Computed values

Within PBEsol, BST50 (BaSrTi2O6) (space group No. 99) is found to have a lattice constant a of 3.929 Å, a lattice constant c of 7.923 Å, a density of 5.657 g/cm³, a mean distance to the nearest neighbour of 2.084 Å, a shortest distance from Sr to its first shell of neighbours of 2.698 Å and a longest distance from Sr to its first shell of neighbours of 2.800 Å.
Within PBEsol, Y2ScInN4 (space group No. 10) (-2.4% (001) biaxial strain) is found to have a lattice constant a of 5.606 Å, a lattice constant b of 3.264 Å, a lattice constant c of 5.868 Å, a density of 6.468 g/cm³, a mean distance to the nearest neighbour of 2.301 Å and a shortest distance from N to its first shell of neighbours of 2.273 Å.
Pb2AlNbO6 (space group No. 123) was studied in LDA, where its lattice constant a equals 3.915 Å, its lattice constant c equals 7.736 Å, its density equals 8.828 g/cm³, its mean distance to the nearest neighbour equals 2.065 Å, its shortest distance from Al to its first shell of neighbours equals 1.900 Å and its longest distance from Al to its first shell of neighbours equals 1.957 Å.
Li4BaPrCr8 (space group No. 46) was studied in PBE, where its lattice constant a equals 9.392 Å, its lattice constant b equals 17.83 Å and its lattice constant c equals 5.778 Å.
Within r2SCAN, TaVCo6 (space group No. 187) (at 12 GPa) is found to have a lattice constant a of 4.969 Å, a lattice constant c of 3.999 Å, a density of 11.37 g/cm³, a mean distance to the nearest neighbour of 2.413 Å, a shortest distance from Co to its first shell of neighbours of 2.349 Å and a longest distance from Co to its first shell of neighbours of 2.620 Å.
Within PBEsol, W3Mo2N5 (space group Amm2) (-0.8% biaxial strain in the (100) plane) is found to have a lattice constant a of 2.871 Å, a lattice constant b of 2.820 Å, a lattice constant c of 24.46 Å, a density of 13.65 g/cm³, a mean distance to the nearest neighbour of 2.161 Å and a shortest distance from N to its first shell of neighbours of 2.146 Å.
GaAlN2 (space group No. 8) (+0.5% uniaxial deformation along [010]) was studied in PBEsol, where its lattice constant a equals 16.32 Å, its lattice constant b equals 3.162 Å, its lattice constant c equals 5.089 Å, its density equals 4.733 g/cm³, its mean distance to the nearest neighbour equals 1.905 Å and its shortest distance from Ga to its first shell of neighbours equals 1.936 Å.
Ga5AlSb6 (space group No. 21) was studied in PBE, where its lattice constant a equals 6.219 Å, its lattice constant b equals 18.65 Å, its lattice constant c equals 6.221 Å, its density equals 5.090 g/cm³, its mean distance to the nearest neighbour equals 2.692 Å and its shortest distance from Al to its first shell of neighbours equals 2.697 Å.
Fe5Co3PtNi (space group No. 38) (+2% (001) biaxial strain) was studied in PBEsol, where its lattice constant a equals 3.623 Å, its lattice constant b equals 3.696 Å, its lattice constant c equals 17.02 Å, its density equals 10.34 g/cm³, its mean distance to the nearest neighbour equals 2.455 Å and its shortest distance from Fe to its first shell of neighbours equals 2.418 Å.
Within PBE, HfTaNbN3 (space group Imm2) is found to have a lattice constant a of 3.129 Å, a lattice constant b of 4.434 Å, a lattice constant c of 9.639 Å, a density of 12.28 g/cm³, a mean distance to the nearest neighbour of 2.196 Å and a shortest distance from N to its first shell of neighbours of 2.172 Å.
Ru6Ir (space group No. 164) (at 1.5 GPa) was studied in PBEsol, where its lattice constant a equals 2.690 Å, its lattice constant c equals 29.84 Å, its density equals 14.19 g/cm³, its mean distance to the nearest neighbour equals 2.624 Å, its shortest distance from Ru to its first shell of neighbours equals 2.595 Å and its longest distance from Ru to its first shell of neighbours equals 2.690 Å.
Ag2CuAl (space group No. 123) (at 8 GPa) was studied in PBEsol, where its lattice constant a equals 3.925 Å, its lattice constant c equals 3.650 Å, its density equals 9.045 g/cm³, its mean distance to the nearest neighbour equals 2.680 Å, its shortest distance from Al to its first shell of neighbours equals 2.680 Å and its longest distance from Al to its first shell of neighbours equals 2.775 Å.
SrMn2O5 (space group C2) was studied in PBE+U, where its lattice constant a equals 16.45 Å, its lattice constant b equals 3.863 Å, its lattice constant c equals 9.130 Å and its β of the conventional cell equals 103.3 °.
CoPd (space group No. 166) (-1% uniaxial deformation along [0001]) was studied in PBEsol, where its lattice constant a equals 2.649 Å, its lattice constant c equals 12.58 Å, its density equals 10.78 g/cm³, its mean distance to the nearest neighbour equals 2.595 Å, its shortest distance from Pd to its first shell of neighbours equals 2.595 Å and its longest distance from Pd to its first shell of neighbours equals 2.649 Å.
Zr3AlN (space group No. 63) was studied in PBE, where its lattice constant a equals 3.369 Å, its lattice constant b equals 11.57 Å, its lattice constant c equals 9.015 Å, its density equals 5.946 g/cm³, its mean distance to the nearest neighbour equals 2.399 Å and its shortest distance from N to its first shell of neighbours equals 2.265 Å. When Zr3AlN (Cmcm) is measured, a = 3.369, b = 11.498, c = 8.982 Å (single crystal, single-crystal X-ray diffraction, on the paper's own axes).
NaLiTaNbO6 (space group R3) (+1.5% biaxial strain in the (0001) plane) was studied in PBEsol, where its lattice constant a equals 5.424 Å, its lattice constant c equals 13.66 Å, its density equals 5.725 g/cm³, its mean distance to the nearest neighbour equals 1.980 Å, its shortest distance from Li to its first shell of neighbours equals 2.183 Å and its longest distance from Li to its first shell of neighbours equals 2.322 Å.
WMo2 (space group No. 69) (+4.5% uniaxial deformation along [001]) was studied in PBEsol, where its lattice constant a equals 3.108 Å, its lattice constant b equals 4.369 Å, its lattice constant c equals 13.90 Å, its density equals 13.23 g/cm³, its mean distance to the nearest neighbour equals 2.681 Å and its shortest distance from Mo to its first shell of neighbours equals 2.681 Å.
YNiAl3 (space group No. 62) was studied in PBE, where its lattice constant a equals 8.162 Å, its lattice constant b equals 4.039 Å and its lattice constant c equals 10.65 Å. In experiments on it, a = 8.153 Å (polycrystal, X-ray powder diffraction, on the paper's own axes).
boron nitride (BN) (space group No. 187) (-3% uniaxial deformation along [11-20]) was studied in rev-vdW-DF2, where its lattice constant a equals 2.505 Å, its lattice constant c equals 6.469 Å, its density equals 2.390 g/cm³, its mean distance to the nearest neighbour equals 1.426 Å, its shortest distance from B to its first shell of neighbours equals 1.426 Å and its longest distance from B to its first shell of neighbours equals 1.448 Å. Experiment gives unstrained BN (phase not stated) a density of 2.27 g/cm³ (theoretical full density, non-cubic form). Experiment gives unstrained BN (α-BN, graphite type, P-6m2) a = 2.504, c = 6.674 Å.
GaAlP2 (space group P-4m2) was studied in PBEsol, where its lattice constant a equals 3.859 Å, its lattice constant c equals 5.452 Å, its density equals 3.245 g/cm³ and its mean distance to the nearest neighbour equals 2.362 Å.
yttrium orthoaluminate (YAlO3) (space group No. 140) was studied in PBE, where its lattice constant a equals 5.249 Å, its lattice constant c equals 7.475 Å, its density equals 5.286 g/cm³, its mean distance to the nearest neighbour equals 1.979 Å and its shortest distance from Al to another atom equals 1.869 Å. Measurements on YAlO3 (perovskite, Pnma) find a density of 5.37 g/cm³ (single crystal).
Within PBE, InGa2Sb3 (space group No. 156) is found to have a lattice constant a of 4.494 Å, a lattice constant c of 11.04 Å, a density of 5.330 g/cm³ and a mean distance to the nearest neighbour of 2.719 Å.
PbNaAgSnSe4 (space group No. 5) (at 2 GPa) was studied in PBE, where its lattice constant a equals 10.62 Å, its lattice constant b equals 7.560 Å, its lattice constant c equals 7.534 Å, its density equals 5.966 g/cm³, its mean distance to the nearest neighbour equals 2.677 Å and its mean distance from the Pb site to its 8 nearest neighbours equals 3.339 Å.
Within PBEsol, Y5Sb3 (space group No. 193) (+2% uniaxial deformation along [1-100]) is found to have a lattice constant a of 8.996 Å, a lattice constant c of 6.212 Å, a density of 6.263 g/cm³, a mean distance to the nearest neighbour of 3.050 Å, a shortest distance from Y to its first shell of neighbours of 3.020 Å and a longest distance from Y to its first shell of neighbours of 3.913 Å. When unstrained Y5Sb3 (P63/mcm) is measured, a = 8.889, c = 6.326 Å (powder X-ray diffraction).